When a free-standing 2D crystal of 4H-PbI2 (2 layers) is calculated with PBEsol+D3(BJ), the ionization potential is 6.11 eV.

We ran GGA-PBEsol on a free-standing 2D crystal of BN (P-6m2, #187) (2 layers) (remark: doubtful) and found that its ionization potential is 5.94 eV.

We ran DFT-LDA on a sheet of SnGePI (Pmn21) (1 layer) and found that its ionization potential is 5.48 eV.

We ran GGA-PBEsol on the (11-20) face of ordered Sc0.5Al0.5N (P3m1, #156) (6.7 Å film) and found that its ionization potential is 4.44 eV.

When the (11-20) face of BiTlTe2 (R-3m, #166) (9.0 Å film) is calculated with GGA-PBEsol, the ionization potential is 4.49 eV.

When the (010) face of ordered Ga0.5Al0.5As (Cm, #8) (6.0 Å film) is calculated with HSE06@PBE, the ionization potential is 5.55 eV.

When a free-standing 2D crystal of ordered W0.5Mo0.5Se2 is calculated with r2SCAN meta-GGA, the ionization potential is 5.45 eV.

When a free-standing 2D crystal of GeP (C2/m, #12) (3 layers) is calculated with GGA-PBEsol, the ionization potential is 4.80 eV.

Measurements on PbTe (Fm-3m) find an ionisation energy of 5 eV (photoemission threshold). We ran HSE06@PBE on the (001) face of altaite (PbTe) (19.3 Å film) and found that its ionization potential is 4.82 eV.

We ran r2SCAN meta-GGA on the (11-20) face of delafossite InCuO2 (10.1 Å film) and found that its ionization potential is 4.50 eV.

When the (001) surface of rutile GeO2 (P42/mnm) (4.3 Å film) is calculated with HSE06@PBE, the ionization potential is 8.28 eV.

We ran vdW-DF-C09 on a free-standing 2D crystal of Bi2AsSb3Se4Te5 (remark: doubtful) and found that its ionization potential is 4.98 eV.

We ran PBEsol+D3(BJ) on the (0001) face of β-Si3N4 (5.8 Å film) and found that its ionization potential is 6.23 eV.

When the (11-20) face of Ca2NCl (P-3m1, #164) (5.4 Å film) is calculated with GGA-PBEsol, the ionization potential is 2.09 eV.

When the (110) face of rocksalt LiCl (Fm-3m, #225) (14.3 Å film) is calculated with LAK, the ionization potential is 7.16 eV.

When the (010) face of HfPbS3 (Pnma, #62) (3.8 Å film) is calculated with GGA-PBEsol, the ionization potential is 6.56 eV.

We ran RPBE+D3 on a sheet of Bi2Te2Se (R3m) (2 layers) (remark: doubtful) and found that its ionization potential is 4.81 eV.

When a sheet of TiSSe is calculated with GGA-PBE, the ionization potential is 6.26 eV.

We ran GGA-PBEsol on the (11-20) face of AlCuLi2As2 (R3m, #160) (4.1 Å film) and found that its ionization potential is 3.88 eV.

When the (010) face of monoclinic KO3Cl (P21/m, #11) (11.2 Å film) is calculated with optB86b-vdW, the ionization potential is 6.89 eV.

When the (110) face of V2Cd2O7 (C2/m, #12) (16.6 Å film) is calculated with GGA-PBE, the ionization potential is 7.16 eV.

We ran rev-vdW-DF2 on the (11-20) surface of SnGe5 (P3m1) (8.4 Å film, hydrogen-capped) and found that its ionization potential is 4.66 eV.

We ran r2SCAN+rVV10 on a free-standing 2D crystal of SnSSe (P3m1, #156) (1 layer) (remark: doubtful) and found that its ionization potential is 6.60 eV.

We ran r2SCAN+rVV10 on a sheet of AgInI4 (P2/m) (1 layer) and found that its ionization potential is 5.82 eV.

When the (110) surface of CdO (F-43m) (10.8 Å film) is calculated with rSCAN, the ionization potential is 5.93 eV.

We ran HSE06 hybrid DFT on the (001) face of diamond-cubic Ge (Fd-3m, #227) (5.8 Å film, hydrogen-capped) and found that its ionization potential is 5.55 eV.

We ran GGA-PBEsol on the (11-20) face of ordered Hg0.5Zn0.5Te (R3m, #160) (6.7 Å film) and found that its ionization potential is 5.08 eV.

As measured, the (10-10) surface of ZnO (P63mc) has an ionisation energy of 7.82 eV ((10-10) face). We ran GGA-PBEsol on the (10-10) face of wurtzite ZnO (5.6 Å film) and found that its ionization potential is 5.88 eV.

When the (11-20) surface of Cd3Zn2S3Se2 (R3m) (4.1 Å film) is calculated with GGA-PBE, the ionization potential is 5.87 eV.

When the (110) surface of InP (F-43m) is measured, the ionisation energy is 5.69 eV ((110) face, photothreshold). When the (110) face of zincblende InP (F-43m, #216) (10.4 Å film) is calculated with GGA-PBE, the ionization potential is 5.19 eV.

We ran DFT-LDA on the (001) face of Na3AsS4 (I-43m, #217) (7.0 Å film) and found that its ionization potential is 6.19 eV.

We ran rev-vdW-DF2 on a free-standing 2D crystal of SnZnS2 (R3m, #160) (2 layers) (remark: doubtful) and found that its ionization potential is 5.84 eV.